PBE+D2 gives Al3PAsSb [P3m1] (4 GPa) a hole conductivity effective mass (directional harmonic mean) of 0.257 m_0.

GGA-PBE predicts that TaMoIr3Co3 [Pm] has a mass density of 15.88 g/cm^3, a mean distance to the closest neighbouring atom of 2.601 Å, a lattice constant a of 5.372 Å, a cell length b of 4.290 Å, a lattice parameter c of 5.387 Å and a β (conventional cell) of 119.8 degrees.

PBE+U predicts that Ba2VPtO6 [Fm-3m] has a mean atomic volume of 13.2 Å³/atom.

GGA-PBEsol predicts that zinc-blende Si0.5Ge0.5 [F-43m] has a polycrystalline shear modulus in the Voigt-Reuss-Hill approximation of 56.31 GPa, a Young's modulus (Voigt–Reuss–Hill average) of 137.3 GPa, a relative energy vs. the Pmma polymorph of 8.84 meV/atom, a Poisson's ratio (Hill) of 0.220 and an estimated Vickers hardness (empirical correlation) of 8.503 GPa.

SevenNet-l3i5 (machine-learned potential) predicts that CoPt3Ge4 [Pm] (+2.25% biaxial strain parallel to (001)) has an E_strain of 6.095 meV/atom and a half-trace of the in-plane stress tensor (compression negative) of 2.628 GPa.

GGA-PBE gives Sc3GaAlN5 [R3m] (in the unit cell of Sc3InAlN5) a mean distance to the closest neighbouring atom of 2.221 Å and a mean distance d_avg of the 6 nearest atoms from the Ga site of 2.212 Å.

r²SCAN gives KMnSb [P4/nmm] a polycrystalline shear modulus in the Voigt-Reuss-Hill approximation of 16.19 GPa, a Young's modulus (Voigt–Reuss–Hill average) of 40.56 GPa, a largest atomic spin magnetic moment of 4.219 μB, a Poisson's ratio (Hill) of 0.253 and a polycrystalline longitudinal elastic wave velocity vl of 3.484 km s⁻¹. Measurements on KMnSb (P4/nmm) find an ordered moment of 4.1 μB (powder, for Mn, 11 K, neutron diffraction).

HSEsol predicts that ordered VS1.5Te0.5 [P3m1] has a theoretical VBM–CBM gap of 0.00 eV.

GGA-PBEsol gives SrZrPt4 [F-43m] (+1.5% biaxial strain parallel to (110)) a mean density of states in a window of roughly ±0.2 eV centred on EF of 0.503 states/eV per atom, an E_strain of 4.584 meV/atom and a half-trace of the in-plane stress tensor (compression negative) of 2.467 GPa.

GGA-PBEsol gives HfSiC2 [P63mc] ((0001) in-plane biaxial strain of +1.5%, no out-of-plane cell relaxation) a theoretical direct band gap of 1.060 eV.

EAM (force field) gives Mo6PtAl [P-4m2] (+1.5% axial strain in the [100] direction) an E_strain of 3.694 meV/atom and a σ_uniaxial (tensile > 0) of 4.844 GPa.

r²SCAN predicts that Fe3Pd [P-6m2] has a total magnetic moment per atom of 2.18 μB per atom.

r²SCAN+rVV10 predicts that ZnAl2HfO6 [P-3m1] has an electron band mass of 1.56 m_0.

rSCAN predicts that CsTlCl3 [Fm-3m] has a hole conductivity effective mass (directional harmonic mean) of 0.616 m_0.

Stillinger-Weber (force field) predicts that CdHgSTe [P3m1] (-0.5% axial strain in the [0001] direction) (remark: without LO-TO splitting) has a highest-frequency Γ mode without LO–TO splitting of 329 cm^-1.

GGA-PBE gives NaLiBa2Bi2 [P-62m] a hole conductivity effective mass (directional harmonic mean) of 0.137 m_0.

GGA-PBEsol predicts that ScInYGaN4 [P2/m] (+1.6% uniaxial strain along [100]) has a longest In bond length in the first coordination shell of 2.437 Å and an average Poisson strain of -0.317 %.

GGA-PBEsol predicts that cubic perovskite CsCaF3 [Pm-3m] (+1.12% shear strain between [110] and [001]) (remark: without LO-TO splitting) has a highest-frequency Γ mode without LO–TO splitting of 369 cm^-1.

r²SCAN gives ReAg [Cmmm] (remark: without LO-TO splitting) a highest-frequency Γ mode without LO–TO splitting of 185 cm^-1.

r²SCAN gives InGaAsSb [R3m] a heat of formation of -0.32 eV atom⁻¹.

PBE+D3(BJ) predicts that Hf3S4Se2 [P-3m1] (remark: doubtful: the gap is so narrow that the bands may be crossed or inverted) has a theoretical VBM–CBM gap of 0.07 eV.

MACE-MPA-0 (machine-learned potential) predicts that CaMnB4C4 [P4/m] has an elastic stiffness constant C11 of 371.6 GPa, an elastic stiffness constant C12 of 281.7 GPa, an elastic stiffness constant C13 of 33.76 GPa, an elastic stiffness constant C33 of 155.6 GPa and an elastic stiffness constant C44 of -12.78 GPa.

RPBE predicts that Ti2PtCu [P4/mmm] has a mean atomic volume of 15.6 Å³/atom.

rev-vdW-DF2 gives Ti2Nb3CrN6 [P3m1] a theoretical VBM–CBM gap of 0.00 eV.